DFT results

| formula | space group | system | theory | remark | calculated E_gap [eV] | observed |
|---|---|---|---|---|---|---|
| orthorhombic magnesium germanium nitride | - | under biaxial strain of +1.5% in the (001) plane | HSE06@PBE | - | 3.81 | MgGeN2 (Pna21): band gap 4.28 eV (film, optical transmittance) |
| cubic scandium mononitride | Fm-3m | at the lattice parameters of InN | r²SCAN | - | 0.52 | unstrained ScN (Fm-3m): band gap 0.9 eV |
| rhombohedral silver(I) nitrate | R3m | - | GW (G0W0 from PBE) | - | 4.21 | - |
| rhombohedral Ru4Ge3Si | R3 | under biaxial strain of -2.25% in the (0001) plane | DFT-LDA | doubtful: the gap is so narrow that the bands may be crossed or inverted | 0.12 | - |
| NiAs-type manganese(II) selenide | - | +1% uniaxial strain parallel to [1-100] | B3LYP | - | 2.08 | unstrained MnSe (NaCl type, Fm-3m): band gap 2.5 eV |
| PbHgSe2 | P3m1 | - | B3PW91 | - | 1.36 | - |
| rhombohedral Sc3AlN4 | R-3m | - | B3LYP+D3(BJ)-ATM | - | 1.72 | - |
| beta-NaFeO2-type magnesium silicon nitride | - | under biaxial strain of +0.8% in the (001) plane | mBJ | - | 5.22 | unstrained MgSiN2 (wurtzite-type superstructure, orthorhombic, Pna21): band gap 5.6 eV (powder, X-ray absorption and emission spectroscopy) |
| HfSnTe4 | - | 2D sheet | HSE03 | - | 0.00 | - |
| rutile germania | P4_2/mnm | at 4.5 GPa | RPBE+U | - | 1.28 | GeO2 (rutile, P42/mnm) at ambient pressure: band gap 4.68 eV (10 K, optical absorption) |
| Cs2AgGaCl6 | P4/mmm | - | HSE | - | 0.00 | - |
| NaBiS2 | R-3m | - | HSE03 | - | 1.98 | NaBiS2 (alloy, Fm-3m): band gap 1.4 eV (nanostructure, optical absorption) |